orthorhombic BeSiN2 (space group Pna21) was studied in DFT (PBEsol), where its volume equals 8.4 Å³ per atom. Experiment gives it a volume of 8.36 Å³/atom (diffraction).